Computed values

CaAgSeI [R-3m] was studied in r2SCAN+D3(BJ), where its lowest q = 0 optical phonon frequency ν_opt (minus sign if imaginary) equals 29.79 cm⁻¹.
AuIn [P63/mmc] was studied in r2SCAN, where its calculated energy band gap equals 0.0 eV. Experiment gives AuIn (phase not stated) a band gap of 0 eV (a metal, no gap).
AlAs2Bi3Ga4 [No. 44] was studied in PET-OMat-S (machine-learned potential) (remark: metallic, and in good metals electrons carry most of the heat; the lattice part leaves out scattering by electrons, so may be too high), where its lowest q = 0 optical phonon frequency ν_opt (minus sign if imaginary) equals 30.56 cm⁻¹, its κl,avg (300 K) equals 5.637 W m⁻¹ K⁻¹ and its isotropic average of the lattice thermal conductivity tensor at room temperature in the absence of isotopic disorder equals 5.661 W m⁻¹ K⁻¹.
Ge2Pt3SnTi3 [No. 119] was studied in PET-OMAD-S (machine-learned potential), where its mean atomic volume equals 18 A^3/atom.
Within LDA, AuMg4Pt3Sb4 [No. 215] (remark: doubtful) is found to have an average DOS within approximately ±0.4 eV of the Fermi level of 0.297 states/eV per atom and an E_mix (ref. MgPtSb and MgAuSb, both F-43m) of -24.91 meV atom⁻¹.
Within r2SCAN, MoNb2W3 [P4/mmm] is found to have a lowest q = 0 optical phonon frequency ν_opt (minus sign if imaginary) of 88.64 cm⁻¹.
Ti4Ga2CN [P-3m1] was studied in SCAN+rVV10 (remark: doubtful: it includes the strain energy of another functional's geometry), where its ΔHf equals -1.1 eV per atom.
AlRu5 [No. 189] was studied in r2SCAN+SOC, where its average DOS within approximately ±0.2 eV of the Fermi level equals 1.213 states/eV per atom.
Within PBEsol, Hf2Ni2GaSb [I-42d] is found to have an electron effective mass m* of 0.54 m0.
AsH2O6PZr [No. 156] was studied in r2SCAN+D3(BJ), where its direction-averaged hole mass mh (harmonic mean) equals 1.902 m0 and its highest Γ-point phonon frequency of the simulation cell equals 2511 cm⁻¹.
Within HSE06, Ta4CoSi [I422] (+1.6% uniaxial strain along [110], other dimensions held) (remark: without LO-TO splitting) is found to have a highest Γ-point phonon frequency of 429 cm⁻¹.
Within HSEsol, hcp Ag is found to have a mean atomic volume of 17 A^3/atom. As measured, it has a volume of 17.81 Å³/atom (diffraction).